Formula & Space group & Case & Method & Result & measured \\
\hline
rocksalt calcium sulfide & No. 225 & (111) biaxial strain, ε = +0.8% & GW (G₀W₀@LDA) & theoretical smallest direct gap 4.984 eV & unstrained CaS (Fm-3m): smallest direct gap = 5.3 eV \\
Ru$_2$RhPt & No. 99 & - & PBEsol & elastic Debye temperature 478.5 K & - \\
ZrW$_3$Al$_2$C$_2$ & No. 156 & - & PBEsol & elastic constant C33 329.4 GPa; elastic constant C44 149.5 GPa; Poisson's ratio (Hill average) 0.246; longitudinal speed of sound in a polycrystal 5.774 km/s; transverse speed of sound in a polycrystal 3.349 km/s; elastic Debye temperature 460.7 K & - \\
D022 VAl3 & I4/mmm & +3% biaxial strain in the (001) plane, other dimensions held & LAK & mean Fermi velocity 2.209 10⁵ m/s & - \\
β-cristobalite silica & No. 122 & (110) biaxial strain, ε = -3% & PBEsol & bulk modulus 27 GPa & unstrained SiO2 (amorphous, fused quartz): bulk modulus = 36.9 GPa (293 K) \\
wurtzite cadmium selenide & No. 186 & (0001) biaxial strain, ε = -3% & PET-OMat-S (machine-learned potential) & volume 28.8 Å³ per atom & unstrained CdSe (P63mc): volume = 28.05 Å³/atom (diffraction) \\
antifluorite Na2Se & Fm-3m & -0.5% biaxial strain in the (111) plane & PET-OMAD-S (machine-learned potential) & volume 25.8 Å³ per atom & unstrained Na2Se (Fm-3m): volume = 26.31 Å³/atom (diffraction) \\
B2 AuZn & Pm-3m & +1% uniaxial strain along [111] & PBE & density of states within about 0.2 eV of the Fermi level 0.237 states/eV per atom; mean Fermi velocity 15.35 10⁵ m/s; Drude plasma energy (mean over directions) 9.435 eV; Drude plasma energy (in the basal plane) 9.405 eV; Drude plasma energy (along c) 9.495 eV; resistivity times mean free path, ρλ (mean over directions) 8.404 10⁻¹⁶ Ω m² & - \\
ZnTeO$_4$ & No. 13 & - & PBEsol & formation energy -1.20 eV per atom & - \\
W2AgPt & Pmm2 & on the lattice of W2IrPt & PBEsol & mean distance to the nearest neighbour 2.696 Å; mean distance from the Ag site to its 12 nearest neighbours 2.762 Å & - \\
Zr$_3$Sc & No. 221 & - & PET-OMAD-S (machine-learned potential) & volume 22.2 Å³ per atom & - \\
calcite-type indium borate & No. 167 & - & PET-MAD-S 1.6 (machine-learned potential) & mean lattice thermal conductivity at 300 K 15.64 W/(m K); lattice thermal conductivity across the c axis at 300 K 15.23 W/(m K); lattice thermal conductivity along the c axis at 300 K 16.48 W/(m K); mean lattice thermal conductivity at 300 K with a single isotope of each element 15.80 W/(m K) & - \\